Simulation summary

HfZr3S4Se4 (P1), neutral vacancy on the Se sublattice (V_Se) (site 4 of 4), 24-atom cell by vdW-DF (remark: doubtful: the moment doesn't fit the electron count, so bands are partly filled on this k-mesh) => calculated maximum bandgap in the neighbourhood of the Fermi energy 0.285 eV, calculated energy of the lowest unoccupied state relative to the highest occupied state 0.000 eV
zinc telluride (P6422) by DFT (r2SCAN) => calculated maximum bandgap in the neighbourhood of the Fermi energy 0.978 eV, calculated energy of the lowest unoccupied state relative to the highest occupied state 0.978 eV; vs lab value: ZnTe (F-43m): band gap = 2.3 eV (bulk)
kesterite Cu2ZnGeTe4 by hybrid DFT (HSE06) (remark: doubtful) => calculated maximum bandgap in the neighbourhood of the Fermi energy 0.781 eV, calculated energy of the lowest unoccupied state relative to the highest occupied state 0.781 eV
MgCd2SeTe2 (Cm), neutral vacancy on the Te sublattice (V_Te) (site 2 of 4), 36-atom cell by HSE12 => calculated maximum bandgap in the neighbourhood of the Fermi energy 2.240 eV, calculated energy of the lowest unoccupied state relative to the highest occupied state 2.240 eV
chalcopyrite CuBSe2, Cu-site Ge (Ge_Cu), 1 in 10 by hybrid DFT (HSE06) => calculated maximum bandgap in the neighbourhood of the Fermi energy 0.867 eV, calculated energy of the lowest unoccupied state relative to the highest occupied state 0.381 eV, total magnetic moment per cell 1 μB, largest single-site spin moment (m_max) 0.250 μB
GeSi4 (I41/amd) by GFN1-xTB (tight binding) => calculated maximum bandgap in the neighbourhood of the Fermi energy 0.366 eV, calculated energy of the lowest unoccupied state relative to the highest occupied state 0.366 eV; vs lab value: Si0.8Ge0.2 (alloy, amorphous): optical gap = 1.62 eV (film, hydrogenated (a-Si1-xGex:H), glow discharge)
Sc2Bi3SbTe9 (P1), neutral vacancy on the Bi sublattice (V_Bi) (site 1 of 3), 30-atom cell by rVV10 (remark: doubtful) => calculated maximum bandgap in the neighbourhood of the Fermi energy 0.366 eV
Cd5HgS4Se2 (P3m1), neutral Se interstitial, 36-atom cell by hybrid DFT (HSE06) => calculated maximum bandgap in the neighbourhood of the Fermi energy 1.052 eV, calculated energy of the lowest unoccupied state relative to the highest occupied state 1.052 eV
Li2TeI6, neutral Li-on-Te antisite in a sheet, 63-atom cell by DFT-PBEsol => calculated maximum bandgap in the neighbourhood of the Fermi energy 1.773 eV, calculated energy of the lowest unoccupied state relative to the highest occupied state 0.000 eV
MgO8Cl2 (P21/c), neutral O vacancy (site 1 of 4), 44-atom cell by DFT (r2SCAN) => calculated maximum bandgap in the neighbourhood of the Fermi energy 5.757 eV, calculated energy of the lowest unoccupied state relative to the highest occupied state 5.757 eV
strontium yttrium oxide (Cmcm), Sr-site Na (Na_Sr), 16.7% Na by r2SCANh => calculated maximum bandgap in the neighbourhood of the Fermi energy 4.088 eV, total magnetic moment per cell 1 μB, largest single-site spin moment (m_max) 0.135 μB; vs lab value: undoped SrY2O4 (Pnma): band gap = 6.1 eV (vacuum-ultraviolet reflectance)
ilmenite-type zinc metasilicate (R-3), Zn-site Ge (Ge_Zn), 1 in 8 by DD-RSH-CAM => calculated maximum bandgap in the neighbourhood of the Fermi energy 4.810 eV, calculated energy of the lowest unoccupied state relative to the highest occupied state 4.810 eV
LiBaSb (P63/mmc), neutral vacancy on the Li sublattice (V_Li), 24-atom cell by DFT (r2SCAN) => calculated maximum bandgap in the neighbourhood of the Fermi energy 0.969 eV, calculated energy of the lowest unoccupied state relative to the highest occupied state 0.000 eV
lutetium orthovanadate (C2/c), Lu-site Sn (Sn_Lu), 1 in 4 by rSCAN => calculated maximum bandgap in the neighbourhood of the Fermi energy 2.282 eV, calculated energy of the lowest unoccupied state relative to the highest occupied state 0.000 eV; vs lab value: undoped LuVO4 (I41/amd): band gap = 3.8 eV (single crystal)
CsNaMg2Sb2 (P4mm) by hybrid DFT (HSE06) => calculated maximum bandgap in the neighbourhood of the Fermi energy 1.397 eV, calculated energy of the lowest unoccupied state relative to the highest occupied state 1.397 eV
GaAl4As3Sb2 (I-4m2), Sn substituting for Al (site 1 of 2), 1 in 20 by hybrid DFT (HSE06) => calculated maximum bandgap in the neighbourhood of the Fermi energy 1.204 eV, calculated energy of the lowest unoccupied state relative to the highest occupied state 0.000 eV
Rb2AgAuH6 (I4/mmm) by B1WC => calculated maximum bandgap in the neighbourhood of the Fermi energy 2.976 eV, calculated energy of the lowest unoccupied state relative to the highest occupied state 2.976 eV
Ga3Al2As3Sb2 (Cm) by LAK => calculated maximum bandgap in the neighbourhood of the Fermi energy 1.335 eV, calculated energy of the lowest unoccupied state relative to the highest occupied state 1.335 eV
Sn2ZrF8 (C2/m) by DD-RSH-CAM => calculated maximum bandgap in the neighbourhood of the Fermi energy 6.785 eV, calculated energy of the lowest unoccupied state relative to the highest occupied state 6.785 eV
chalcopyrite cadmium germanium arsenide, Ge-site Ru (Ru_Ge), 1 in 8 by hybrid DFT (HSE06) => calculated maximum bandgap in the neighbourhood of the Fermi energy 0.859 eV, calculated energy of the lowest unoccupied state relative to the highest occupied state 0.859 eV; vs lab value: undoped CdGeAs2 (I-42d): band gap = 0.57 eV
Ga5AlAs5Sb (Cm), Sb-site S (S_Sb), 1 in 4 by DFT (r2SCAN) => calculated maximum bandgap in the neighbourhood of the Fermi energy 0.875 eV, calculated energy of the lowest unoccupied state relative to the highest occupied state 0.000 eV
La2SiO5 (P21/c), Hf substituting for La (7-fold site), 1 in 8 by DFT (r2SCAN) => calculated maximum bandgap in the neighbourhood of the Fermi energy 4.270 eV, calculated energy of the lowest unoccupied state relative to the highest occupied state 0.663 eV; vs lab value: La2SiO5 (P21/c): optical gap = 4.94 eV (undoped, indirect-allowed Tauc plot, diffuse reflectance)
Ba2V3O9 (P21) by r2SCAN0 (remark: doubtful) => calculated maximum bandgap in the neighbourhood of the Fermi energy 4.106 eV
UPb2TeO8 (P21/c) by r2SCAN+rVV10 => calculated maximum bandgap in the neighbourhood of the Fermi energy 1.982 eV, calculated energy of the lowest unoccupied state relative to the highest occupied state 1.982 eV